First-principles data

Within WC, VMoN2 (space group No. 123) (on the lattice of HfMoN2) is found to have a total magnetic moment per atom of 0.18 μB/atom.

Mg4MnO5 (space group No. 139) (-2% biaxial strain in the (001) plane) was studied in PBEsol, where its total magnetic moment per atom equals 0.46 μB/atom.

Within PBEsol, cadmium chromium selenide spinel is found to have a total magnetic moment per atom of 0.86 μB/atom. Experiment gives it a net moment of 0.857 μB/atom (at a low temperature, by SQUID magnetometry, on a polycrystal).

Within rSCAN, a 2D sheet of MnPTe3 is found to have a total magnetic moment per atom of 0.52 μB/atom.

Within PBE, Nb6Cr3Ni3C2 (space group Imm2) is found to have a total magnetic moment per atom of 0.00 μB/atom.

grattarolaite (Fe3PO7) (space group No. 160) (-2.25% biaxial strain in the (0001) plane) was studied in PBE (remark: not the ground state), where its total magnetic moment per atom equals 1.36 μB/atom.

La3MnPbO8 (space group No. 63) was studied in PBE+U, where its total magnetic moment per atom equals 0.15 μB/atom.

Within r2SCAN+rVV10, RhCo2Ni (space group Pmm2) is found to have a total magnetic moment per atom of 1.37 μB/atom.

Within AM05, K2IrF6 (space group P-3m1) is found to have a total magnetic moment per atom of 0.11 μB/atom.

Ta2CrC3 (space group Immm) (+2% biaxial strain in the (001) plane) was studied in LDA, where its total magnetic moment per atom equals 0.29 μB/atom.

Within BLYP, MnAl (space group Pm-3m) is found to have a total magnetic moment per atom of 0.91 μB/atom.

cobalt chloride (space group No. 164) (on the lattice of CoBr2) was studied in r2SCAN+rVV10, where its total magnetic moment per atom equals 1.00 μB/atom.

Within PBE, HfVN2 (space group P4/mmm) (remark: doubtful) is found to have a total magnetic moment per atom of 0.39 μB/atom.

Within PBE, NaCl-type holmium arsenide (remark: not the ground state) is found to have a total magnetic moment per atom of 1.92 μB/atom.

Within PBE, Hf4CoCu (space group No. 12) (+1.5% uniaxial strain along [010], other dimensions held) is found to have a total magnetic moment per atom of 0.12 μB/atom.

A 2D sheet of VSSe was studied in PBEsol, where its total magnetic moment per atom equals 0.10 μB/atom.